γ-TiCu in P4/nmm / EAM (force field) / volume: 14.8 Å^3/atom; vs measured: volume 14.22 Å³/atom (diffraction)
hcp Co / CHGNet 0.3.0 (machine-learned potential) / c44: 17.27 GPa / polycrystalline Poisson's ratio ν (Hill average): 0.350 / polycrystalline longitudinal elastic wave velocity vl: 4.031 km/s / polycrystalline shear wave velocity: 1.936 km/s / Debye temperature ΘD from the average sound velocity: 292.4 K; vs measured: C44 75.5 GPa (single crystal, 300 K), Poisson's ratio 0.31 (polycrystal, 295 K), longitudinal speed of sound 5.73 km/s (polycrystal), transverse speed of sound 3037 m/s (hcp, polycrystal), Debye temperature 440 K (calorimetric, Debye fit near T/theta = 0.3)